{"compound": "orthorhombic titanium niobium vanadium nitride Ti₃Nb₂VN₆", "space_group": "No. 38", "method": "PET-OMat-S (machine-learned potential)", "bulk modulus [GPa]": 280}
{"compound": "CsCaBr3", "space_group": "P63/mmc", "method": "DFT-PBE", "mean electronic relative permittivity": 2.809, "long-wavelength refractive index (mean over directions)": 1.676, "birefringence (extraordinary less ordinary index)": 0.027}
{"compound": "tetragonal palladium boride Pd₅B", "space_group": "No. 139", "system": "+2.4% uniaxial strain along [110]", "method": "PET-OMAD-S (machine-learned potential)", "volume [Å³/atom]": 13.8}
{"compound": "trigonal strontium zinc antimonide SrZn₂Sb₂", "space_group": "No. 164", "method": "DFT-PBE", "density [g/cm³]": 5.528, "mean distance to the nearest neighbour [Å]": 2.855, "lattice constant a [Å]": 4.552, "lattice constant c [Å]": 7.733, "mean distance from the Zn site to its 4 nearest neighbours [Å]": 2.752, "experimental value": "a = 4.5, c = 7.716 Å (polycrystal, powder X-ray diffraction)"}